crystal	symmetry	system	theory	remark	result	lab value
SrZrO3	R3m	-	WC	-	V/N 14.2 Å³/atom	SrZrO3 (Pnma): volume = 13.79 Å³/atom (diffraction)
Li8GeO6	P63cm	+3% uniaxial strain along [1-100]	r2SCAN meta-GGA	-	CBM effective mass 0.61 m₀	-
Ta3WC4	R-3m	-	rev-vdW-DF2	-	mean density of states in a window of roughly ±0.2 eV centred on EF 0.338 states/eV per atom	-
ordered Mg0.25Zn0.75S0.5Se0.5	P3m1	-2.25% uniaxial strain along [0001]	DFT (PBE)	-	average Poisson strain 0.600 %	-
BCoNi	Fmmm	-1.2% biaxial strain in the (100) plane	DFT (PBEsol)	-	maximum first-shell bond length around nickel 2.656 angstrom; out-of-plane strain normal to (100) 1.054 %	-
CrCsO4Si	Pnma	-	r2SCAN meta-GGA	-	maximum site-projected spin moment 2.780 Bohr magnetons	-
ordered Sn0.5Si0.5O2	Cmmm	-0.8% biaxial strain in the (100) plane	GW (G₀W₀@PBE)	-	calculated bandgap 3.86 eV	-
MgHgB4C4	P2/m	-	DFT (PBEsol)	-	calculated bandgap 0.00 eV	-
EuPd4Si4	I4/m	-	PBE+U	-	V/N 18.4 Å³/atom	-
Hf2MoN4V	P4mm	-	DFT (PBE)	not the ground state	theoretical density 10.76 g/cm3; average nearest-neighbor distance 2.108 angstrom; length of lattice vector a 3.131 angstrom; length of lattice vector c 8.812 angstrom; average nearest-neighbor distance at the 6-coordinate V site 2.192 angstrom	-
LuS2Tl	R-3m	-	DFT (PBEsol)	-	theoretical density 7.679 g/cm3; average nearest-neighbor distance 2.791 angstrom; length of lattice vector a 3.871 angstrom; length of lattice vector c 22.17 angstrom; average nearest-neighbor distance at the 6-coordinate Lu site 2.667 angstrom	a = 3.98, c = 22.59 Å (alpha-NaFeO2 type)
CdHgTe3Zn	P3m1	-	r2SCAN meta-GGA	-	theoretical density 6.372 g/cm3; average nearest-neighbor distance 2.746 angstrom; length of lattice vector a 4.530 angstrom; length of lattice vector c 22.33 angstrom; average nearest-neighbor distance at the 4-coordinate Te site 2.782 angstrom	-
MnPdS2	Pmm2	-	PET-OMat-S (machine-learned potential)	not the ground state	polycrystalline shear modulus in the Voigt-Reuss-Hill approximation 12.26 GPa; Young's modulus (Voigt–Reuss–Hill average) 34.19 GPa; Poisson's ratio νH in the Hill approximation 0.395; longitudinal sound velocity vl (polycrystalline) 3.815 km/s; polycrystalline shear wave velocity 1.590 km/s; θD from elastic constants 199.6 K	-
Ag2CuSn	Pm	+2.4% biaxial strain in the (001) plane	SevenNet-0 (machine-learned potential)	-	V/N 18.1 Å³/atom	-
ordered Ge0.375Si0.625	Pmm2	-	SevenNet-0 (machine-learned potential)	without LO-TO splitting	highest phonon wavenumber at q = 0 (without LO–TO splitting) 384 cm⁻¹	-
NiAs-type MnSe	-	+2% biaxial strain in the (0001) plane, other dimensions held	DFT (PBEsol)	-	maximum site-projected spin moment 3.912 Bohr magnetons; E_strain 5.308 meV per atom; average in-plane stress (tensile positive) 2.419 GPa	-
GeSb2Se4	I-4m2	-	DFT (PBEsol)	-	formation energy -0.18 eV/atom	-
Au	Fm-3m	-	optB88-vdW	-	mean density of states in a window of roughly ±0.2 eV centred on EF 0.293 states/eV per atom; mean Fermi speed 13.23 10⁵ m/s; polycrystalline shear modulus in the Voigt-Reuss-Hill approximation 18.47 GPa; Young's modulus (Voigt–Reuss–Hill average) 53.17 GPa; C11 160.1 GPa; C12 139.6 GPa	shear modulus = 27.5 GPa, Young's modulus = 79 GPa (fcc, 293 K, annealed), C11 = 192.44 GPa (single crystal, 296.5 K), C12 = 162 GPa (fcc)
Na2Li2OTe	R3m	-	DFT (PBEsol)	-	length of lattice vector a 4.470 angstrom; length of lattice vector c 19.73 angstrom; theoretical density 2.970 g/cm3; average nearest-neighbor distance 2.343 angstrom	-
ordered Cd0.5Zn0.5GeO3	R3	-	GW (G₀W₀@PBE)	-	calculated Eg^dir 3.683 eV	-
CdPtH6	R-3	-	DFT (PBEsol)	-	formation energy 0.04 eV/atom	-
Ca2GdCo6Zn9	P6/mmm	-	PBE+U	-	net magnetization 0.29 μB per atom	-
Ga6SSe2Te3	-	two-dimensional crystal, +3% uniaxial strain along a shortest lattice vector	r2SCAN meta-GGA	doubtful	EA 4.29 eV	-
MoP	P-6m2	-	r2SCAN meta-GGA	-	mean density of states in a window of roughly ±0.2 eV centred on EF 0.378 states/eV per atom; mean Fermi speed 6.363 10⁵ m/s	-
fcc Co	-	spins ferromagnetic	DFT (PBE)	-	density of states at the Fermi energy 1.238 states/eV per atom; mean Fermi speed 3.718 10⁵ m/s; spin polarization around the Fermi energy -73.55 %; maximum site-projected spin moment 1.745 Bohr magnetons	Co (cubic close-packed (fcc), nanocrystalline, Fm-3m): ordered moment = 1.8 μB (film, 21.6 nm, for Co, 300 K, SQUID magnetometry)
Na6SbBi	P-6m2	+0.5% uniaxial strain along [1-100]	DFT (PBE)	-	E_strain 0.070 meV per atom; uniaxial stress (+ tensile, − compressive) 0.146 GPa	-
N2TaTi	P4/mmm	+2.4% biaxial strain in the (001) plane	DFT-LDA	-	length of lattice vector a 3.101 angstrom; length of lattice vector c 4.237 angstrom; theoretical density 10.47 g/cm3; average nearest-neighbor distance 2.118 angstrom; smallest first-neighbour distance of nitrogen 2.118 angstrom; maximum first-shell bond length around nitrogen 2.193 angstrom	-
rocksalt PbSe	Fm-3m	-	r2SCAN meta-GGA	-	V/N 29.2 Å³/atom	volume = 28.67 Å³/atom (298 K, diffraction)
Mn3Rh3Sn2	P4mm	on the lattice of Mn3Fe3Sn2	DFT (PBEsol)	-	net magnetization 0.88 μB per atom	-
ordered Sc0.25Ga0.25Al0.5N	Pm	-	DFT (PBEsol)	-	bulk modulus B0 180 GPa	-
α-O5V2	Pmmn	-1.2% biaxial strain in the (001) plane	r2SCAN meta-GGA	-	calculated Eg^dir 2.414 eV	unstrained O5V2 (Pmmn): smallest direct gap = 2.3 eV (powder, diffuse reflectance)
CuPt-ordered GaP0.5As0.5	-	-	PBE+D3(BJ)	-	formation energy -0.35 eV/atom	-